Calculated properties

hcp Co [P63/mmc] ((0001) plane strained biaxially by +3.6%) was studied in DFT-r2SCAN, where its density of electronic states g(E) within roughly 0.2 eV on either side of the Fermi level equals 0.858 states/eV per atom, its spin polarization ratio near the Fermi energy equals -70.61 %, its maximum local spin moment equals 1.835 μB, its energy difference ΔE with respect to the unstrained lattice equals 34.44 meV per atom and its mean in-plane normal stress in the tension-positive convention equals 13.18 GPa. Measurements on unstrained Co (P63/mmc) find an ordered moment of 1.72 μB (for Co, 0 K, neutron diffraction).
AgTaO3 [R-3c] (under uniaxial strain of -1.5% in the [0001] direction) was studied in PET-MAD-S 1.6 (machine-learned potential), where its mean atomic volume equals 12 Å^3/atom. Measurements on unstrained AgTaO3 (R3c) find a volume of 12.10 Å³/atom (diffraction).
In2NiSn [Fm-3m] was studied in PET-OMat-S (machine-learned potential), where its mean atomic volume equals 22 Å^3/atom.
SnSi3C4 [P-43m] was studied in DFT (LDA), where its lattice parameter a equals 4.492 Å, its mass density equals 4.599 g cm⁻³, its mean distance to the closest neighbouring atom equals 1.925 Å, its min. Sn–1NN distance equals 2.089 Å and its first-shell Sn bond distance (max.) equals 2.089 Å.